DFT results

Formula  Symmetry  System  Method  Remark  Result  measured
Al2Mo  Fm-3m, no. 225  on the lattice of Al2Cu  GGA-PBEsol  doubtful  net magnetic moment 0.12 μB per atom  -
Hf2ZrCN2  P-3m1  -  PET-OMat-S (machine-learned potential)  -  volume 12.1 Å³ per atom  -
CoCu5Sn6  P-3m1, no. 164  -2% uniaxial strain along [1-100]  PET-OMat-S (machine-learned potential)  -  energy relative to the unstrained cell 1.554 meV/atom; uniaxial stress, positive in tension -1.254 GPa  -
4H-SnSe2  P63mc  -  GW (G0W0@PBE)  -  computed band gap 0.60 eV  SnSe2 (P-3m1): band gap 1.0 eV
Mn2Ni4InGa  R-3m  -  LDA  -  net magnetic moment 0.98 μB per atom  Mn2Ni4InGa (alloy, Fm-3m): saturation moment per atom 1.034 μB (6 K, SQUID magnetometry)
PtPdSi  F-43m  -  GGA-PBE  without LO-TO splitting  highest zone-center phonon frequency 313 cm⁻¹  -
PdAl  R-3m, no. 166  on the lattice of AuAl  PBEsol+SOC  -  density of states within about 0.2 eV of the Fermi level 0.383 states/eV per atom; mean Fermi velocity 7.997 10⁵ m/s  -
SrAl2PbO6  P4/mmm, no. 123  at 3 GPa  r²SCAN  -  volume 10.5 Å³ per atom  -
Ba2SrTi3O9  Pm, no. 6  -1.2% biaxial strain in the (001) plane  WC  -  computed band gap 1.78 eV  -
WMoS2Te2  -  two-dimensional structure  LDA  -  computed band gap 1.23 eV  -
MoReS4  -  sheet  WC  -  work function 4.53 eV  -
GeSi5  I-4m2  at 1 GPa  GGA-PBEsol  without LO-TO splitting  highest zone-center phonon frequency 501 cm⁻¹  -
In2O2ClBr  Pmm2, no. 25  +1.5% shear strain between [100] and [001]  PBE+D3(BJ)  -  static dielectric constant 8.0  -
TiSnSe4  Imma, no. 74  -2.25% biaxial strain in the (001) plane  PET-MAD-S 1.6 (machine-learned potential)  -  volume 24.3 Å³ per atom  -
palladium ditelluride  Pa-3, no. 205  -  rev-vdW-DF2  -  lattice constant a 6.652 Å; density 8.160 g/cm³; mean distance to the nearest neighbour 2.749 Å; shortest distance from Pd to another atom 2.749 Å  PdTe2 (Cd(OH)2 (C6) type, P-3m1): density 8.3 g/cm³ (single crystal, X-ray density)
Ba2YTaO6  Fm-3m  at 2.5 GPa  SCAN  -  computed smallest direct gap 3.995 eV  Ba2YTaO6 (Fm-3m) at ambient pressure: band gap 4.6 eV (powder, diffuse reflectance)